Computed values

Ta3VC4 [C2/m], ordered C2/m structure; LAK (remark: doubtful: it includes the strain energy of another functional's geometry); ΔE relative to the P21/m configuration: -5.845 meV per atom
Li2NbAsO6 [R3]; SevenNet-l3i5 (machine-learned potential) (remark: without LO-TO splitting); ω_max(Γ): 717 cm^-1
β-trisilicon tetranitride, at p = 5 GPa; GFN1-xTB (tight binding) (remark: without LO-TO splitting); ω_max(Γ): 882 cm^-1; vs experimental value: Si3N4 (P63/m) at ambient pressure: highest zone-centre phonon 1047 cm⁻¹ (Raman)
Pt2ZnAg [P4/mmm], (001) plane strained biaxially by -1%; PBE; direction-averaged in-plane stress σ_ip (positive for tension): -1.785 GPa
Pb2AlNbO6 [P4/mmm], (110) plane strained biaxially by +2.4%; MACE-MPA-0 (machine-learned potential); average volume per atom: 13 Å³ per atom
Cr3Zn9Tl [Fmm2]; PBE; average volume per atom: 16 Å³ per atom
tetragonal lead(II) titanate [P4mm]; GLLB-SC; computed bandgap: 3.2 eV
P2SiWO8 [Pm]; PBE0@PBE; computed E_g (direct): 3.205 eV